DFT results

CGeSi4 [Cm]
functional: PET-OMat-S (machine-learned potential)
volume: 17.0 Å³/atom

AlYO3 [Imma]
functional: PET-OMAD-S (machine-learned potential)
volume: 10.1 Å³/atom
observed: AlYO3 (P63/mmc): volume = 12.34 Å³/atom (diffraction)

β-MoB, -1.6% (001) biaxial strain
functional: MACE-MPA-0 (machine-learned potential)
volume: 10.2 Å³/atom
observed: unstrained MoB (I41/amd): volume = 10.23 Å³/atom (diffraction)

InAuTi [F-43m]
functional: PET-OMAD-S+D3(BJ) (machine-learned potential)
volume: 19.7 Å³/atom

Pt3Ti2 [C2/m]
functional: PBEsol
volume: 15.1 Å³/atom

SnCd2GeAs4 [I-42m]
functional: HISS
volume: 26.3 Å³/atom

SnSc2Mg [P4/mmm]
functional: vdW-DF-C09
volume: 21.7 Å³/atom

SnAg2BaS2Se2 [C2], -1% (001) biaxial strain
functional: PET-OMat-S+D3(BJ) (machine-learned potential)
volume: 25.8 Å³/atom

Y3SrSi4 [Cm]
functional: PET-OMAD-S (machine-learned potential)
volume: 22.1 Å³/atom

Mo4W3Ta [Pmmm]
functional: PET-OMat-S (machine-learned potential)
volume: 16.2 Å³/atom

IrPtAl2 [Pmmm]
functional: HSE06
volume: 13.9 Å³/atom

PdAu [R-3m]
functional: HISS
volume: 16.2 Å³/atom

LaPt5 [P6/mmm]
functional: r2SCAN
volume: 18.7 Å³/atom
observed: volume = 18.42 Å³/atom (diffraction)

Au2Ta3 [I4/mmm]
functional: PBEsol
volume: 17.2 Å³/atom

Cu4Hg [I4/m], uniaxial [110] strain of -1%
functional: PBEsol
volume: 13.1 Å³/atom

Bi4Sn2CdMg [I-4]
functional: PBEsol+D3(BJ)
volume: 36.0 Å³/atom

Pt3Ru [Pm-3m]
functional: LDA
volume: 14.3 Å³/atom

VZr2C2N [P-3m1]
functional: PBEsol
volume: 11.1 Å³/atom

GaAlBAs3 [Imm2]
functional: PET-MAD-S 1.6 (machine-learned potential)
volume: 19.6 Å³/atom

Sr6SiGeO2 [Imm2], at a pressure of 1 GPa
functional: rev-vdW-DF2
remark: doubtful: the cell isn't fully relaxed
volume: 25.5 Å³/atom

Ga5PAs4 [I-4m2]
functional: r2SCAN+D4+SOC
volume: 21.9 Å³/atom

Sn2Au2Ni [P-6m2]
functional: r2SCAN
volume: 19.2 Å³/atom

1T-PdSe2, at a pressure of 5 GPa
functional: HSE12s
volume: 18.5 Å³/atom
observed: PdSe2 (Pbca) at ambient pressure: volume = 21.20 Å³/atom (diffraction)

NaInH4 [Cmcm]
functional: r2SCAN
volume: 14.9 Å³/atom